Simulation summary

[r2SCAN] ScNi4Sn (space group F-43m): V/N = 13.3 Å3/atom [measured: volume 13.67 Å³/atom (diffraction)]
[r2SCAN] (001) MoTi4N4 surface (space group I4/m, no. 87): work function φ = 3.02 eV
[r2SCAN] Al5Ti3 (space group Pmmm, no. 47): compression modulus = 118 GPa
[r2SCAN] Al7GaN8 (space group Cm, no. 8): compression modulus = 209 GPa
[r2SCAN] MnPd5 (space group P-62m), (0001) surface: surface energy per unit area = 1.48 J m⁻²
[G0W0@r²SCAN] InSiSe3 (space group P-31m, no. 162): minimum over k of E_c(k) − E_v(k) in r2SCAN-based G0W0 = 2.50 eV, ΔE_g (direct minus fundamental, G0W0 from r²SCAN) = 0.25 eV
[r²SCAN+rVV10] Bi4Si3O12 (bismuth orthosilicate) (space group I-43d, no. 220): ρ = 6.87 g/cm^3, energy above the convex hull of competing phases = -18 meV/atom, E_coh = 5.32 eV/atom [measured: density 6.6 g/cm³ (eulytite)]
[r2SCAN] PdCo2V (space group R-3m, no. 166): max. atomic moment = 1.68 μ_B, μ_0M = 0.26 T, magnitude of the spin polarisation P at the Fermi energy = 57 %
[r2SCAN] Ga4Mn3Ge2 (space group C2, no. 5): compression modulus = 69 GPa
[r2SCAN] (110) cubic perovskite NbSrO3 surface: surface energy per unit area = 1.49 J m⁻²
[r2SCAN] cubic antiperovskite Ba3AsN: elastic shear modulus = 29 GPa, E-modulus = 71 GPa
[r²SCAN+rVV10] beta-magnesium sulfate: net spin moment = 0.00 μB/atom
[r2SCAN] Th3P4-type Th3As4: ΔH_f = -1.55 eV/atom
[HSE06] Al4B6O15 (space group R3, no. 146): computed E_g^dir = 7.94 eV
[HSE06] Al3BC3 (space group P63/mmc, no. 194): computed E_g^dir = 3.23 eV
[r2SCAN] VNi3Te4 (space group P-3m1, no. 164): max. atomic moment = 2.34 μ_B, μ_0M = 0.10 T, magnitude of the spin polarisation P at the Fermi energy = 71 %, min(E_non-FM) − E_FM = 5 meV per magnetic atom
[r2SCAN] CsCl-type zirconium cobalt: elastic shear modulus = 67 GPa, E-modulus = 173 GPa [measured: shear modulus 49.2 GPa (polycrystal, 296 K, ultrasonic), Young's modulus 132 GPa (polycrystal, 296 K, ultrasonic)]
[r2SCAN] (107) Pt2Fe3 surface (space group I4/mmm, no. 139): work function φ = 4.58 eV
[r2SCAN] Mn3Cu3S8 (space group R-3m, no. 166): max. atomic moment = 3.21 μ_B, μ_0M = 0.40 T, magnitude of the spin polarisation P at the Fermi energy = 64 %, min(E_non-FM) − E_FM = 38 meV per magnetic atom
[the RPA on the volume (on PBEsol's orbitals)] NaNbO2 (space group P63/mmc): V_0 (RPA) = 10.89 Å3/atom [measured: volume 11.01 Å³/atom (diffraction)]
[r2SCAN] PdNi2Th2 (space group P4/mbm, no. 127): ρ = 11.51 g/cm^3, energy above the convex hull of competing phases = -11 meV/atom, E_coh = 5.63 eV/atom, density of states at the Fermi level = 0.55 per eV per atom
[r²SCAN+U] Cu6Ca5O12 (space group P2/c, no. 13): net spin moment = 0.00 μB/atom
[r2SCAN] (010) RuMg2NdO6 surface (space group Pc, no. 7) (remark: 4f levels left out): ionization potential (IP) = 6.14 eV
[HSE06] beta-magnesium arsenide: computed band gap E_g = 1.54 eV [measured: Mg3As2 (cubic, Ia-3): band gap 2.6 eV]
[r2SCAN] Hf4CN3 (space group P63/mmc, no. 194): ΔH_f = -1.59 eV/atom
[r²SCAN+U] RbMnF4·H2O (space group C2/c, no. 15): compression modulus = 26 GPa
[r2SCAN] CoBaKH6 (space group F-43m, no. 216): ρ = 3.37 g/cm^3, energy above the convex hull of competing phases = -49 meV/atom, E_coh = 2.87 eV/atom
[r²SCANh] CrCaF5 (space group C2/c, no. 15): ΔH_f = -3.66 eV/atom
[r2SCAN] TlLiRb2F6 (space group Fm-3m, no. 225): V/N = 15.3 Å3/atom
[G0W0@r²SCAN] w-aluminum nitride: computed G0W0 band gap = 6.37 eV [measured: band gap 6.23 eV (wurtzite, direct)]
[HSE06] Magnéli phase V5O9: Heyd–Scuseria–Ernzerhof (HSE06) bulk modulus B = 193 GPa, shear modulus (HSE06) = 95.3 GPa, modulus of elasticity (HSE06) = 246 GPa
[r²SCAN+rVV10] K2BeS2 (space group Ibam): V/N = 23.1 Å3/atom